Calculated properties

Calculations on a silicon-on-germanium substitution (site 3 of 3) in Y2Pt3AlGe4 (#115) (1 in 16) with r2SCAN yield a lattice constant a of 4.050 Å, a lattice constant c of 11.12 Å, a mean distance from the doped site to its 5 nearest neighbours of 2.473 Å and a change in volume per atom of -0.323 %.

Calculations on a ruthenium-on-iron substitution in FeIr2Pt (#119) (1 in 8) with r2SCAN yield a lattice constant a of 3.838 Å, a lattice constant c of 7.653 Å, a mean distance from the doped site to its 12 nearest neighbours of 2.715 Å and a change in volume per atom of 0.192 %.

With r2SCAN, we obtain for a tellurium-on-boron substitution in AlB2-type VB2 (#191) (6.25% Te) a lattice constant a of 3.083 Å, a lattice constant c of 3.193 Å, a mean distance from the doped site to its 3 nearest neighbours of 2.119 Å and a change in volume per atom of 12.96 %.

With r2SCAN, we obtain for Rh substituting for Al in chalcopyrite AgAlS2 (I-42d) (1 in 8) a lattice constant a of 5.710 Å, a lattice constant c of 10.43 Å, a mean distance from the doped site to its 4 nearest neighbours of 2.312 Å and a change in volume per atom of 0.094 %.

With r2SCAN, we obtain for an indium-on-gold substitution in BaAuGe (#198) (1 in 8) a lattice constant a of 6.983 Å, a mean distance from the doped site to its 3 nearest neighbours of 2.664 Å and a change in volume per atom of 1.869 %.

Calculations on NaLi4NBr2 (#166) with r2SCAN yield a lattice constant a of 3.821 Å and a lattice constant c of 31.36 Å.

Calculations on TaSe3 (#11) with r2SCAN+rVV10 yield a lattice constant a of 9.900 Å, a lattice constant b of 3.505 Å and a lattice constant c of 10.51 Å. As measured, it has a = 9.822, b = 3.495 Å (monoclinic layered TaSe3, single crystal, 298 K, single-crystal XRD, on the paper's own axes).

Calculations on K2ZrTaO6 (Fm-3m) with r2SCAN yield a lattice constant a of 8.174 Å.

With r2SCAN, we obtain for Mg5P8 (C2/m) a lattice constant a of 6.419 Å, a lattice constant b of 11.11 Å and a lattice constant c of 7.027 Å.

With HSE06, we obtain for ScGeNbO6 (#102) a lattice constant a of 4.645 Å and a lattice constant c of 9.105 Å.

Calculations on an iron-on-cobalt substitution in C15 HfCo2 (1 in 16) with r2SCAN yield a lattice constant a of 6.889 Å, a mean distance from the doped site to its 6 nearest neighbours of 2.422 Å and a change in volume per atom of 0.468 %.

With r2SCAN, we obtain for a lead-on-silver substitution in MgAg2SnSe4 (#121) (1 in 10) a lattice constant a of 5.965 Å, a lattice constant c of 12.62 Å, a mean distance from the doped site to its 4 nearest neighbours of 2.933 Å and a change in volume per atom of 2.334 %.